Calculated properties

[HSE06+D3] WTe₁₆Se₇O₅₆ (space group Cm): atomic volume = 15.1 Å3/atom
[r2SCAN+rVV10] TiS₃ (space group P2₁/m): computed minimum vertical gap of the isolated monolayer minus its band gap = 0.00 eV, IP of the freestanding monolayer = 5.59 eV, work function difference ΔΦ between the two faces of a free-standing layer = 0.00 eV, computed Eg(monolayer) − Eg(bulk) = 0.03 eV, net magnetic moment per unit area of a freestanding monolayer = 0 μB per nm²
[a hybrid's calculation of manganese's light (HSE06 ΔSCF on r2SCAN+U's structure, scaled to measurement)] Al₂MgGeN₄ (space group I4̄2m): photon energy of Mn(II) emission = 2.039 eV
[an optimally tuned hybrid (PBE-based, with a spin-orbit correction)] high-temperature GeSe₂: offset of the lowest direct gap above the band gap, calculated with the optimally tuned hybrid = 0.00 eV
[G0W0 from r2SCAN (with r2SCAN's spin-orbit coupling added)] ZnS (space group P6₂22): computed min. direct gap (G0W0, incl. SOC) = 3.18 eV, smallest vertical gap minus band gap by single-shot GW including spin-orbit effects = 0.25 eV
[r²SCAN] UGe₃ (space group Pm3̄m), non-spin-polarized: atomic volume = 18.3 Å3/atom; vs experiment: UGe3 (Pm-3m): volume 18.60 Å³/atom (diffraction)
[r2SCAN+U] scheelite-type WCaO₄(001) slab: depth of the conduction band minimum below the vacuum level in semilocal DFT = 3.23 eV, ionization potential (semilocal DFT) = 7.91 eV
[the study of doping limits (r2SCAN, against HSE06's band edges)] orthorhombic perovskite SnSrO₃ (space group Pnma): p-type pinning energy relative to the VBM = 0.93 eV, n-type Fermi-level limit below EC = -0.94 eV
[r²SCAN] ordered Zr₀.₅Ti₀.₅N (space group R3̄m): compression modulus = 270 GPa
[r2SCAN+rVV10] MgSi₂O₅ (space group P1̄): compression modulus = 159 GPa
[r2SCAN+rVV10, from the elastic constants] Mg₃Li₂Si₂ (space group R3m): vL (polycrystal) = 7.75 km s⁻¹, vt (polycrystal) = 4.90 km s⁻¹, Debye characteristic temperature from elastic data = 605 K
[r²SCAN] Ga₂MgSiAs₄(102) slab (space group I4̄2m): non-dissociative NH₃ adsorption energy with the r2SCAN functional = -1.44 eV
[HSE06] chalcopyrite MgSiP₂: computed energy gap = 1.99 eV; vs experiment: band gap 2.34 eV (chalcopyrite, UV-vis-NIR transmittance)
[HSE06] HfO₂ (space group Pbcn): computed smallest direct gap = 6.45 eV, computed band gap with SOC = 6.40 eV, crystallographic density Dx = 9.49 g cm⁻³, energy above the convex hull of competing phases = 22 meV atom⁻¹; vs experiment: HfO2 (phase not stated): smallest direct gap 5.9 eV, band gap 5.55 eV, density 10.108 g/cm³ (X-ray diffraction)
[r2SCAN+rVV10] UCl₄F (space group I4/m): modulus of rigidity (G) = 11 GPa, elastic modulus (E) = 27 GPa
[r²SCAN] CrNi₃Te₄ (space group P4̄3m): net magnetization = 0.00 μB/atom
[r2SCAN+rVV10] ordered Ga₀.₅Al₀.₅Sb(100) slab (space group P4̄m2): ionization potential (semilocal DFT) = 4.83 eV, depth of the conduction band minimum below the vacuum level in semilocal DFT = 4.01 eV
[r²SCAN] GaGd₃O₆ (space group Cmc2₁): compression modulus = 145 GPa
[r²SCAN] Al₂Sc(100) slab (space group Cmmm): work function = 3.78 eV
[RPBE] Sn₃LiSe₄(001) slab (space group I4/mmm): surface energy per unit area = 0.08 J m-2
[r²SCAN] Lu₂BaO₄(100) slab (space group Pnma): E_vac − E_VBM = 3.02 eV
[r²SCAN] Ta₆Ca₄O₁₉ (space group I23): atomic volume = 13.7 Å3/atom
[r²SCAN] γ-Ag₅Li₈(411) slab: surface energy per unit area = 0.71 J m-2
[r²SCAN] SrCsP (space group Pnma): modulus of rigidity (G) = 15 GPa, elastic modulus (E) = 37 GPa
[r²SCAN] LuSF(011̄2) slab (space group R3̄m): E_vac − E_VBM = 6.34 eV
[r²SCAN] W₂Ba₃O₉(011̄2) slab (space group R3̄c): E_vac − E_VBM = 6.31 eV
[r2SCAN+rVV10] AuCuTe₄ (space group P2/c), V_{Au}⁰ center: change in total cell magnetization due to one vacancy = 0.00 μB
[r2SCAN, with the LDA for the positron] BiPd₆Sc (space group P4/mmm), vacancy: Pd2: lifetime of delocalized positrons in the perfect lattice = 113 ps, share of the positron within 2 Å of the missing Pd2 = 72 %
[r²SCAN] Pd6Cu7 (space group I4/mmm): E_form = -0.12 eV/atom
[r2SCAN+rVV10] TiP₂ (space group Pnma): elongation of the Wulff shape = 1.04, flatness of the Wulff construction = 1.03, Wulff area ratio A_{hkl}/A_total for the dominant form = 23 %, ⟨γ⟩_Wulff = 1.429 J m-2, formation energy of a 5 nm nanoparticle = -0.761 eV/atom, sphericity of the Wulff shape = 0.96
[r2SCAN+rVV10] Cs2LiGaP2 (space group Ibam): crystallographic density Dx = 4.19 g cm⁻³, energy above the convex hull of competing phases = -39 meV atom⁻¹, E_coh per atom = 2.90 eV/atom
[HSE06] In₁₂Sb₃AsO₂₈ (space group C2/m): net magnetization = 0.00 μB/atom